Computed values

We ran PBE on a (110) slab of γ-TiAl in No. 123 (thickness t = 8.0 Å) and found that its work function is 4.05 eV.

We ran PBE+D3(BJ) on a neutral vacancy on the selenium sublattice (VSe) in 2Ha-TaSe₂ (24-atom supercell, Ta-rich conditions) and found that its formation energy is 1.46 eV.

When Co₃Ni₄Cu₃ in No. 156 is calculated with EAM (force field), the G_Hill is 65.87 GPa, the aggregate Young's modulus Y (VRH) is 172.3 GPa, the stiffness matrix element C11 is 261.3 GPa, the stiffness matrix element C12 is 126.6 GPa, the stiffness matrix element C13 is 75.89 GPa and the stiffness matrix element C33 is 267.8 GPa.

We ran r2SCAN on Cd substituting for In in InBP2 in P3m1 (1 in 9) and found that its electronic density of states near the Fermi level (within about 0.4 eV) is 0.112 states/eV per atom.

When Janus PtSeS in P3m1 is calculated with vdW-DF2, the electronic density of states near the Fermi level (within about 0.4 eV) is 0.173 states/eV per atom.

We ran EAM (force field) on Ni₅Cu in No. 8 and found that its elastic-constant Debye temperature TD is 425.3 K.

When a (001) slab of Ta₂TiC₃ in No. 71 (thickness t = 9.3 Å) is calculated with r2SCAN, the average nearest-neighbor distance ⟨dNN⟩ is 2.155 Å, the film thickness (nucleus to nucleus) is 7.814 Å and the shortest interatomic distance d_min is 2.092 Å.

We ran PET-OMat-S+D3(BJ) (machine-learned potential) on Bi₂SSeTe in No. 160 and found that its G_Hill is 18.27 GPa, its aggregate Young's modulus Y (VRH) is 46.63 GPa, its stiffness matrix element C11 is 72.55 GPa, its stiffness matrix element C12 is 23.09 GPa, its stiffness matrix element C13 is 23.54 GPa and its stiffness matrix element C33 is 40.06 GPa.

We ran LDA on Ge substituting for Si (site 4 of 4) in ZrTiSi4 in Amm2 (1 in 20) and found that its electronic density of states near the Fermi level (within about 0.4 eV) is 0.297 states/eV per atom.

When a (112̄0) slab of wurtzite BeTe in No. 186 (thickness t = 16.0 Å) is calculated with PBE, the surface energy σ is 0.37 J/m2.

We ran PBEsol on K₅NaMnCl₈ in No. 71 (remark: doubtful) and found that its hole effective mass (harmonic mean over directions) is 8.208 m0.

We ran PBE on the (11-20) surface of CaHfO2F2 in R3m (3.7 Å film) and found that its electron affinity is 1.41 eV.

We ran PBE on a neutral magnesium-on-zinc antisite (MgZn) (site 1 of 3) in MgZnO₂ in No. 156 (periodic cell with 36 atoms) and found that its average nearest-neighbor outward relaxation at the defect site is -0.021 Å and its displacement d_max of the most displaced host atom is 0.049 Å.

When a (100) slab of K₂PtH₄ in No. 139 (thickness t = 5.7 Å) is calculated with LDA, the electron affinity is 1.87 eV.

We ran r2SCAN on germanium replacing antimony (GeSb) in CuPt-ordered In₂AsSb (site fraction 1/7) (remark: doubtful: it includes the strain energy of another functional's geometry) and found that its ΔE_sub is 0.86 eV.

We ran PBE on a (010) slab of orthorhombic WP₂ (thickness t = 16.7 Å) and found that its work function is 4.95 eV.

We ran vdW-DF on a neutral H vacancy in brucite H2MgO2 in P-3m1 (45-atom cell) and found that its net spin magnetisation per cell is 1 μB and its largest single-site spin moment (m_max) is 0.776 μB.

When the (11-20) surface of PtCoO2 in R-3m (7.1 Å film) is calculated with PBE, the surface energy σ is 1.52 J/m2.

We ran LDA on a neutral niobium-on-tantalum antisite (NbTa) in TaNbS₂F₄ in No. 123 (periodic cell with 32 atoms) and found that its electronic density of states near the Fermi level (within about 0.4 eV) is 0.445 states/eV per atom.

We ran rev-vdW-DF2 on a neutral fluorine interstitial defect (Fᵢ) in Mo₂Se₃Te in No. 156 (24-atom cell, μi = μi(pure element)) and found that its formation energy is -0.36 eV.

We ran LDA on Bi₃Se₄ in No. 166 and found that its electronic density of states near the Fermi level (within about 0.2 eV) is 0.396 states/eV per atom.

When HfTiN₂ in No. 59 is calculated with LDA (remark: doubtful: it includes the strain energy of another functional's geometry), the E_f is -2.30 eV per atom.

We ran r2SCAN on a (010) slab of Cu₂GeSe₃ in No. 9 (thickness t = 6.0 Å) and found that its work function is 5.31 eV.

When a neutral vacancy on the zirconium sublattice (VZr) in ZrTiSi₂ in No. 26 (32-atom cell, μi = μi(pure element)) is calculated with PET-OMat-S (machine-learned potential), the formation energy is 3.43 eV.

When AlIn in No. 123 is calculated with LDA, the V/N is 20.5 Å3/atom.

We ran vdW-DF-C09 on VMo3N4 in P-3m1 and found that its electronic density of states near the Fermi level (within about 0.4 eV) is 0.443 states/eV per atom.

We ran PBEsol on a (110) slab of CuSn₄ in No. 68 (thickness t = 11.3 Å) (remark: doubtful: it includes the strain energy of another functional's geometry) and found that its surface energy σ is 0.66 J/m2.

We ran PBE on a neutral germanium-on-palladium antisite (GePd) in PdGa₂Al₂Ge in No. 160 (periodic cell with 24 atoms) and found that its electronic density of states near the Fermi level (within about 0.4 eV) is 0.318 states/eV per atom.

We ran PBE on a (100) slab of ZnCl₂ in No. 33 (thickness t = 12.8 Å) and found that its electron affinity is 3.82 eV.

When the (11-20) surface of InAlPAs in P3m1 (4.1 Å film) is calculated with PBE+D3, the electron affinity is 3.77 eV.

In experiments on bulk PbS0.5Se0.5 (alloy, Fm-3m), the band gap is 0.33 eV (300 K). We ran rev-vdW-DF2 on the (11-20) surface of Pb2SSe in R-3m (8.6 Å film) and found that its calculated min. direct gap is 1.285 eV.

We ran SevenNet-l3i5 (machine-learned potential) on Ca₂TiGeN₄ in No. 82 and found that its V/N is 14.3 Å3/atom.